At the the Hubbard-I limit (on PBEsol, with multiplets scaled to measurement) level, TbSeBr (Pmmn) shows a valency of the f-element ion within the Hubbard-I approximation of 3 and an energy to transfer an electron from the valence band to the f shell (Hubbard-I) of 4.5 eV.

At the the Hubbard-I limit (on PBEsol, with multiplets scaled as the lanthanides' are) level, Pa<sub>3</sub>Sb<sub>4</sub> (I-43d, No. 220) shows a valency of the f-element ion within the Hubbard-I approximation of 4 and an energy to transfer an electron from the valence band to the f shell (Hubbard-I) of 1.6 eV.

According to the Hubbard-I limit (on PBEsol, with multiplets scaled as the lanthanides' are), NpGaGe<sub>2</sub> (P4/mmm, No. 123) has a valency of the f-element ion within the Hubbard-I approximation of 3 and an energy to transfer an electron from the valence band to the f shell (Hubbard-I) of 3.5 eV.

At the the Hubbard-I limit (on PBEsol, with multiplets scaled to measurement) level, PrScO<sub>3</sub> (Pnma, No. 62) shows a valency of the f-element ion within the Hubbard-I approximation of 3 and an energy to transfer an electron from the valence band to the f shell (Hubbard-I) of 5.6 eV.